Benchmark for C12H16CdN2O10 (P-1)

Volume. Calculations give 8.84 Å³/atom with r2SCAN+rVV10. Experiment gives 9.41 Å³/atom (296 K, diffraction).